{"formula": "tetragonal BaTiO3", "xc": "HISS", "cell volume per atom [Å³ per atom]": 12.7, "experimental value": "volume = 12.85 Å³/atom (diffraction)"}
{"formula": "Be2CdZn2Te5", "sg": "R3m", "xc": "HSE06 hybrid DFT", "me* [mₑ]": 0.15}
{"formula": "IrIn6", "sg": "P4/mmm", "xc": "r2SCAN meta-GGA", "lowest zone-center optical phonon frequency (negative if imaginary) [1/cm]": 13.06}
{"formula": "Ga5PAsSb3", "sg": "R3m", "case": "using the Al5PAsSb3 cell parameters", "xc": "SevenNet-0 (machine-learned potential)", "remark": "without LO-TO splitting", "highest Γ-point phonon frequency [1/cm]": 317}
{"formula": "Ca4GeP", "sg": "P4/mmm", "xc": "r2SCAN meta-GGA", "mean density of states in a window of roughly ±0.2 eV centred on EF [states/eV per atom]": 0.395, "orientationally averaged unscreened plasma frequency [eV]": 2.625, "free-carrier plasma energy in the ab plane [eV]": 2.502, "Drude plasma energy ħω_p along the c axis [eV]": 2.855, "orientation-averaged ρλ product [10⁻¹⁶ Ω m²]": 30.54, "basal-plane ρλ [10⁻¹⁶ Ω m²]": 33.06}
{"formula": "Ta5WN6", "sg": "P-6", "xc": "DFT-LDA", "remark": "doubtful: it includes the strain energy of another functional's geometry", "E_f [eV atom⁻¹]": -1.41}
{"formula": "RhCuAl4", "sg": "P3m1", "xc": "DFT (PBEsol)", "cell volume per atom [Å³ per atom]": 14.7}
{"formula": "HfP2", "sg": "P6/mmm", "xc": "DFT (PBEsol)", "E_f [eV atom⁻¹]": -0.31}
{"formula": "YGaAl2N4", "sg": "Pmm2", "xc": "GAM", "E_f [eV atom⁻¹]": -0.45}
{"formula": "Ba3MoO6", "sg": "C2/m", "case": "-1% biaxial strain in the (010) plane", "xc": "DFT (PBEsol)", "lowest zone-center optical phonon frequency (negative if imaginary) [1/cm]": 37.60, "mean electronic dielectric constant ε∞": 4.969, "long-wavelength refractive index n∞ averaged over polarisation directions": 2.229}
{"formula": "V2TaCrNb2C6", "sg": "C2", "xc": "r2SCAN meta-GGA", "remark": "not the ground state; doubtful", "magnetic moment per atom [μB/atom]": 0.18}
{"formula": "KLiCu2Br4", "sg": "I222", "case": "+1% uniaxial strain along [010], other dimensions held", "xc": "EV93", "calculated energy band gap [eV]": 2.40}